C3H5F5O2S (P21/c): calculated and measured properties

Volume: calculated: r2SCAN+rVV10 9.39 Å³/atom | experiment: 10.64 Å³/atom (290 K, diffraction)